Calculated properties

tetragonal CdSnPbSe3 in I4mm
functional: HSEsol
cell volume per atom: 26 Å³ per atom

hexagonal InTi2N in P6_3/mmc, [1-100] axis strained uniaxially by -2.4%
functional: PET-OMAD-S (machine-learned potential)
cell volume per atom: 14 Å³ per atom

A15 IrTi3, [001] axis strained uniaxially by -1%
functional: r2SCAN+SOC
cell volume per atom: 16 Å³ per atom
observed: unstrained IrTi3 (Pm-3n): volume = 15.64 Å³/atom (diffraction)

rhombohedral GaZn3Y4 in R-3m, [1-100] axis strained uniaxially by +3.6%
functional: PET-OMat-S (machine-learned potential)
cell volume per atom: 23 Å³ per atom

monoclinic NbTaC2 in C2/m, C2/m ordering
functional: PET-OMAD-S (machine-learned potential)
cell volume per atom: 11 Å³ per atom

monoclinic GaAl3La4 in C2/m
functional: PET-OMAD-S (machine-learned potential)
cell volume per atom: 25 Å³ per atom

trigonal Cd2BeSe2Te in P3m1
functional: SCAN0
cell volume per atom: 26 Å³ per atom

Pt2Ge3 in P63/mmc
functional: DFT (r2SCAN)
cell volume per atom: 18 Å³ per atom

orthorhombic CdCaBaSb2 in Cmc2_1, [100] axis strained uniaxially by +2%
functional: PET-OMAD-S (machine-learned potential)
cell volume per atom: 32 Å³ per atom

trigonal Al3ScB2N6 in P3m1, P = 10 GPa
functional: SCAN
cell volume per atom: 9 Å³ per atom

tetragonal Rh2RuHf3 in P4/mmm, P = 16 GPa
functional: PET-OMat-S (machine-learned potential)
cell volume per atom: 16 Å³ per atom

rhombohedral Zn2Be2MgS5 in R3m, R3m configuration, 20% heteroatomic pairs
functional: DFT (r2SCAN)
cell volume per atom: 18 Å³ per atom